Computed values

formula  space group  functional  volume [Å³ per atom]  experiment
rhombohedral RbCl₃  R3̄m  r²SCAN+rVV10  27.8  -
rhombohedral CdBiSe  R3̄m  r²SCAN+rVV10  31.3  -
monoclinic vanadium tetraphosphide  C2/c  r²SCAN  16.6  -
tetragonal Be₂CuNb₂  P4/mbm  r²SCAN  12.8  -
tetragonal sulfur diiodide  P4₂nm  r²SCANh  40.0  -
NbOCl2  C2  r²SCAN+D4  20.6  -
KLiBr2  Fd-3m  r²SCAN+rVV10  27.1  -
orthorhombic VMg₂N₃  Cmc2₁  r²SCAN  12.0  -
KNaBe2F6  P1  r²SCAN+rVV10  13.5  -
TmZn3  Pnma  r²SCAN  17.4  -
K2Mg(TeO3)2  R-3m  r²SCANh  16.6  -
rhombohedral ZnCd₃Ge₄O₁₂  R3  r²SCAN  11.0  -
K2NiF4-type Cs2CdCl4  I4/mmm  r²SCAN+rVV10  33.0  volume = 33.36 Å³/atom (diffraction)
monoclinic AuAgI₂  C2  r²SCAN  34.1  -
tetragonal CoLiP  P4/nmm  GGA-PBE  13.1  -
chalcopyrite FeAgSe₂  -  HSE  24.6  -